r2SCAN predicts that tetragonal Hg$_{3}$BeSe$_{4}$ [I-42m, no. 121] has a calculated band gap of 0.28 eV.

PBEsol gives pyrite-type ZnSe$_{2}$ a calculated band gap of 0.68 eV.

HSE06 predicts that trigonal CsScW$_{2}$O$_{8}$ [P-3m1, no. 164] has a calculated band gap of 5.78 eV.

evGW0 gives cubic NaLaOsH$_{6}$ [F-43m, no. 216] a calculated band gap of 4.62 eV.

DD-r2SCANH with spin-orbit coupling predicts that orthorhombic SrSn$_{2}$O$_{3}$ [Pnma, no. 62] has a calculated band gap of 1.85 eV.

HSE06 predicts that tetragonal ordered Mg$_{0.2}$Zn$_{0.8}$Se [I-4, no. 82] has a calculated band gap of 2.70 eV.

evGW0 predicts that tetragonal Al$_{2}$SiTe [I-42d, no. 122] has a calculated band gap of 1.91 eV.

r2SCAN predicts that monoclinic Ba$_{4}$TbO(BO$_{3}$)$_{3}$ [Cm, no. 8] (remark: 4f levels left out) has a calculated band gap of 4.39 eV.

HSE06 gives trigonal ordered Mg$_{0.2}$Zn$_{0.8}$O [P3m1, no. 156] a calculated band gap of 2.73 eV. In experiments on Mg0.2Zn0.8O (wurtzite, P63mc), the band gap is 3.58 eV (film, 300 K, UV-Vis transmittance and reflectance).

HSE06 gives DyNbO4 [C2/c] (remark: 4f levels left out) a calculated band gap of 5.23 eV. In experiments on it, the band gap is 4.9 eV (monoclinic fergusonite, powder, 300 K, diffuse reflectance).

HSE06 gives triclinic LiGeSbTe$_{3}$ [P1, no. 1] a calculated band gap of 0.43 eV.

HSE06 gives Pb16Ti15WO48 [I4mm] a calculated band gap of 0.00 eV.

HSEsol gives Cd2Sn2As3P [C2] a calculated band gap of 0.50 eV.

HSE06 predicts that monoclinic Ir$_{8}$As$_{23}$Se [Pm, no. 6] has a calculated band gap of 0.75 eV.

HSE06 gives cubic Zr$_{4}$Zn$_{2}$N [Fd-3m, no. 227] a calculated band gap of 0.00 eV.

HSE06 predicts that tetragonal Ba$_{2}$Ca$_{2}$As$_{2}$O [I4/mmm, no. 139] has a calculated band gap of 1.08 eV.

an optimally tuned hybrid with spin-orbit coupling predicts that monoclinic Cu$_{3}$GeP$_{7}$ [P2$_{1}$/m, no. 11] has a calculated band gap of 0.45 eV.

r2SCANh gives monoclinic La$_{24}$In$_{7}$GaO$_{48}$ [Cm, no. 8] a calculated band gap of 4.21 eV.

HSE06 gives cubic TlIn$_{26}$P$_{27}$ [F-43m, no. 216] a calculated band gap of 1.34 eV.

r2SCAN predicts that monoclinic TlZnPO$_{4}$ [P2$_{1}$, no. 4] has a calculated band gap of 4.22 eV.

r2SCAN+rVV10 gives tetragonal Ca$_{3}$SnTe$_{4}$ [P4/mmm, no. 123] a calculated band gap of 0.81 eV.

HSE06 predicts that tetragonal CuMg$_{2}$InSe$_{4}$ [I-42m, no. 121] has a calculated band gap of 1.91 eV.

DD-r2SCANH predicts that orthorhombic LiNdTi$_{2}$O$_{6}$ [Pmc2$_{1}$, no. 26] (remark: 4f levels left out) has a calculated band gap of 5.28 eV.

r2SCAN predicts that Eu3GeO [Imma] has a calculated band gap of 0.00 eV.